| Crystal | Symmetry | System | expt. | Functional | Remark | Result |
|---|---|---|---|---|---|---|
| rhombohedral ordered Ge0.5Si0.5N | R3m | - | - | PET-MAD-S 1.6+D3(BJ) (machine-learned potential) | doubtful: the cell is unstable against strain in DFT | stiffness matrix element C11 346.4 GPa; stiffness matrix element C12 102.9 GPa; stiffness matrix element C13 -4.13 GPa; stiffness matrix element C33 22.68 GPa; stiffness matrix element C44 -3.64 GPa |
| monoclinic Pd3Cd3As2 | Pm | - | - | PET-OMAD-S (machine-learned potential) | doubtful: it relaxed to a cell whose proportions differ from the given one's by over 8% | V/N 18.3 Å³ per atom |
| cubic TiNbCl6 | Fm-3m | at 1 gigapascals | - | PBEsol | - | electronic DOS in a window of about ±0.2 eV centered on the Fermi energy 0.584 states/eV per atom |
| monoclinic GaSbTe3 | Cc | - | - | PBE | - | average Ga-site bond length (6 nearest neighbors) 3.161 Å |
| rhombohedral sodium bismuthate | R3c | - | - | PBEsol | - | enthalpy of formation -1.09 eV/atom |
| Ru2RhPt | P3m1 | - | - | optB88-vdW | - | theoretical bandgap 0.00 eV |
| orthorhombic Zr3WRu2Si3 | Amm2 | - | - | SCAN | - | electronic DOS in a window of about ±0.2 eV centered on the Fermi energy 0.350 states/eV per atom |
| E-phase TiNiSi | - | - | volume 13.19 Å³/atom (diffraction) | PET-MAD-S 1.6 (machine-learned potential) | - | V/N 13.0 Å³ per atom |
| InGa3P4 | R3m | +1.5% biaxial strain in the (0001) plane | - | PBEsol | - | me* 0.13 mₑ |
| trigonal Cd2HgZn3S6 | P3m1 | - | - | PBEsol | - | me* 0.12 mₑ |
| rhombohedral Bi2Sb2Se3Te3 | R3m | under biaxial strain of -3% in the (0001) plane | - | PBE+D3(BJ) | doubtful: the gap is so narrow that the bands may be inverted | harmonic mean of the directional hole effective masses 0.193 mₑ |
| monoclinic AlIn2GaN4 | Cm | [010], [100] shear strain component = +1.5% | - | TPSS | - | harmonic mean of the directional hole effective masses 0.237 mₑ |
| tetragonal Rb3CrF6 | I4/mmm | - | - | PBEsol | - | enthalpy of formation -2.73 eV/atom |
| monoclinic ordered TiSi0.75Ge0.25 | P2/m | under biaxial strain of +1% in the (100) plane | - | r2SCAN | - | longest Si bond length in the first coordination shell 3.000 Å; out-of-plane strain normal to (100) -1.076 % |
| SnGe | F-43m | - | - | SCAN | without LO-TO splitting | highest optical phonon frequency at Γ 231 cm⁻¹ |
| L12 FeNi3 | - | uniaxial [111] strain of +1% | unstrained FeNi3 (Pm-3m): volume 11.14 Å³/atom (diffraction) | PBE | - | V/N 11.2 Å³ per atom |
| hexagonal boron nitride | P63/mmc | starting prototype: NiAs | - | LDA (VWN) | doubtful: it includes the strain energy of another functional's geometry | energy difference ΔE with respect to the P-6m2 phase 1681 meV atom⁻¹ |
| monoclinic Y6InAlN8 | C2/m | uniaxial [100] strain of +0.75% | - | PBEsol | - | frequency of the lowest Γ-point optical mode (negative values denote imaginary frequencies) -34.23 cm⁻¹ |
| hexagonal magnesium telluride | P63mc | - | - | PBEsol | without LO-TO splitting | highest optical phonon frequency at Γ 276 cm⁻¹ |
| CaCN2 | R-3m | +4.5% shear strain between [0001] and [1-100] | - | GW (G₀W₀@PBE) | - | theoretical bandgap 5.43 eV |
| monoclinic Ga5InN6 | P2/m | - | - | WC | - | V/N 10.1 Å³ per atom |
| B1 hafnium carbide | - | under biaxial strain of +1% in the (001) plane | - | PBEsol | - | electronic DOS in a window of about ±0.2 eV centered on the Fermi energy 0.144 states/eV per atom; strain energy 4.359 meV atom⁻¹; avg. in-plane stress (+ = tension) 5.722 GPa |
| orthorhombic Fe3Ag3Ga2 | Pmmm | - | - | MACE-MPA-0 (machine-learned potential) | - | polycrystalline shear modulus in the Voigt-Reuss-Hill approximation 38.57 GPa; VRH Young's modulus 102.9 GPa |
| orthorhombic NbTa2Si6 | C222 | lattice parameters set to NbV2Si6 values | - | PBE | - | electronic DOS in a window of about ±0.2 eV centered on the Fermi energy 0.355 states/eV per atom |
| tetragonal Ti3TaNb4Ru8 | P4mm | - | - | PET-OMat-S (machine-learned potential) | - | V/N 15.5 Å³ per atom |
| hexagonal cadmium selenide | P63/mmc | - | - | LAK | - | total energy per atom referenced to the zinc-blende (B3) structure 197.9 meV atom⁻¹ |
| rock-salt TiC | Fm-3m | - | volume 10.13 Å³/atom (diffraction) | PW91 | - | V/N 10.2 Å³ per atom |
| tetragonal Mg2CdZnO4 | P4/mmm | under biaxial strain of -0.5% in the (100) plane | - | PW91 | without LO-TO splitting | highest optical phonon frequency at Γ 559 cm⁻¹ |
| δ3-molybdenum mononitride | - | under biaxial strain of +0.75% in the (0001) plane | unstrained MoN (P63mc): volume 10.01 Å³/atom (diffraction) | LDA | - | V/N 9.8 Å³ per atom |
| 21R-silicon carbide | - | under biaxial strain of +1.6% in the (0001) plane | unstrained SiC (P3m1): volume 10.34 Å³/atom (diffraction) | PBE | - | V/N 10.8 Å³ per atom |
| orthorhombic ordered Sn0.5Si0.5O2 | Cmmm | at 4 gigapascals | - | PBEsol | - | V/N 9.8 Å³ per atom |
| orthorhombic NbVO4 | Cmmm | under biaxial strain of +1.5% in the (001) plane | - | PBEsol | not the ground state | net magnetization 0.00 μ_B/atom |